When orthorhombic FeCaSiO₄ [Pnma] (ion: Cu, by: interstitial, directions: 1) is calculated with r2SCAN+U (on a learned potential's structures, which DFT didn't relax again where its forces were small, with any size correction from that potential's own relaxations), the interstitial Cu migration barrier along the lowest-energy path is 1.136 eV.
We ran r2SCAN on the (110) surface of MgZnGe2P4 [I-4] and found that its surface energy γ is 0.83 J/m2.
When tetragonal AgCa₁₁Sr₄O₁₆ [I4/mmm] is calculated with r2SCAN, the volume is 14.7 Å^3/atom.
When orthorhombic WScB₄ [Pbam] is calculated with r2SCAN, the volume is 9.9 Å^3/atom.
When orthorhombic BeTa₄B₃(211) surface [Amm2] is calculated with r2SCAN, the surface energy γ is 3.48 J/m2.
When interstitial Cl in ScPd15Cu4 [P4/mmm] is calculated with r2SCAN, the ΔV on adding one Cl atom is 23.9 Å³ and the Δμ_tot of the cell upon incorporation of a single Cl atom is 0.00 μB.
When orthorhombic In₆CoY₂ [Cmmm] is calculated with r2SCAN, the bulk modulus is 56 GPa.
When a Se atom occupying a N lattice site in hexagonal MoN₂ [P6̄m2] is calculated with a hydrogen-like model (on r2SCAN's band mass) (remark: a hydrogen-like estimate), the donor depth below E_c is 0.04 eV and the min(E_T − E_V, E_C − E_T) for the deepest defect level is 0.04 eV.
When tetragonal CdSb₂O₆ [P4₂/mnm] is calculated with HSE06, the enthalpy of formation is -1.32 eV/atom.
When orthorhombic Ag₂SeO₄ [Fddd] is calculated with r2SCAN, the volume is 14.7 Å^3/atom. As measured, it has a volume of 14.60 Å³/atom (diffraction).
When orthorhombic Al₃Mn₂Pa₃ [Cmcm] is calculated with r2SCAN, the magnetic moment is 0.48 μB per atom.
When trigonal ZnBaO₂ [P3₁21] is calculated with r2SCAN+rVV10, the density is 5.88 g/cm3, the energy above the convex hull of competing phases is 7 meV/atom and the atomization energy per atom is 4.71 eV/atom.
When orthorhombic Bi₂Sr₂S₅ [Pnma] is calculated with r2SCAN+rVV10, the bulk modulus is 47 GPa.
We ran r2SCAN on L13 CuPt₃ and found that its bulk modulus is 248 GPa.
We ran PBEsol on hexagonal VScB₄ [P6/mmm] and found that its volume is 8.6 Å^3/atom.
We ran r2SCAN on the (102) face of tetragonal chalcocite (Cu₂S) and found that its surface energy γ is 0.37 J/m2.